Computed values

WC run on AgCd in Pm-3m, +1.5% biaxial strain in the (001) plane finished: volume = 18.2 Å³/atom [experimental value: unstrained AgCd (Pm-3m): volume = 18.46 Å³/atom (diffraction)]
DFT (PBEsol) run on TaRuCoAl in #47 finished: volume = 13.6 Å³/atom
PET-OMat-S+D3(BJ) (machine-learned potential) run on AuGaS2 in #122 finished: volume = 21.0 Å³/atom
DFT (PBEsol) run on In4AlPAs4 in Cm, +2% biaxial strain in the (001) plane finished: volume = 27.0 Å³/atom
DFT (PBEsol) run on HfPt7 in #225 finished: volume = 15.4 Å³/atom
PET-OMAD-S (machine-learned potential) run on Cu2HgSnS4 in I-42m, -1.5% uniaxial strain along [100] finished: volume = 20.8 Å³/atom
DFT-LDA run on FeCo2Pd in #156 finished: volume = 11.5 Å³/atom
PET-MAD-S 1.6+D3(BJ) (machine-learned potential) run on Cd2Al2Se3Te2 in P-3m1, +3% biaxial strain in the (0001) plane finished: volume = 28.0 Å³/atom
DFT (PBEsol) run on Ta2V2Cr7WMo4 in I-42m finished: volume = 13.6 Å³/atom
DFT (PBEsol) run on BeSiN2 in #156 finished: volume = 8.4 Å³/atom [experimental value: BeSiN2 (Pna21): volume = 8.36 Å³/atom (diffraction)]
hybrid DFT (HSE06) run on TaPt3 in I4/mmm finished: volume = 15.5 Å³/atom [experimental value: TaPt3 (Pmmn): volume = 15.39 Å³/atom (diffraction)]
DFT (PBEsol) run on CaMnPH in P63mc (remark: not the ground state) finished: volume = 15.9 Å³/atom
rev-vdW-DF2 run on HfTiSe2Te2 in #12 finished: volume = 25.8 Å³/atom
DFT (PBEsol) run on MgC2 in #139 finished: volume = 12.0 Å³/atom
PET-OMAD-S (machine-learned potential) run on MgAg2SiTeSe3 in #8, ordering with Cm symmetry, 50% of pairs unlike finished: volume = 26.3 Å³/atom
DFT (r2SCAN) run on MgLa2SiSe6 in R-3 finished: volume = 24.5 Å³/atom
PET-MAD-S 1.6 (machine-learned potential) run on Hf3Zr3RhSb2 in #189 finished: volume = 21.4 Å³/atom
MACE-MPA-0 (machine-learned potential) run on Nb4AlC3 MAX phase finished: volume = 13.1 Å³/atom
DFT (PBEsol) run on RuAgCo in P3m1 finished: volume = 13.6 Å³/atom
DFT (r2SCAN) run on Ti2RhNiAg2Al2 in #115 finished: volume = 14.8 Å³/atom
r2SCAN+D3(BJ) run on Sb2PTe3 in #8, [001] axis strained uniaxially by +0.5% (remark: doubtful: the cells may differ in a second way, such as a distortion that only some of them made, so their differences needn't come from the stated change) finished: volume = 30.1 Å³/atom
DFT (r2SCAN) run on AuTaBr6 in #148, under 2 GPa pressure finished: volume = 27.0 Å³/atom
DFT (r2SCAN) run on Cu2HgSnSSe3 in #8, [001] axis strained uniaxially by -0.5% finished: volume = 23.8 Å³/atom
DFT (r2SCAN) run on TiNiGe in P-62m finished: volume = 13.7 Å³/atom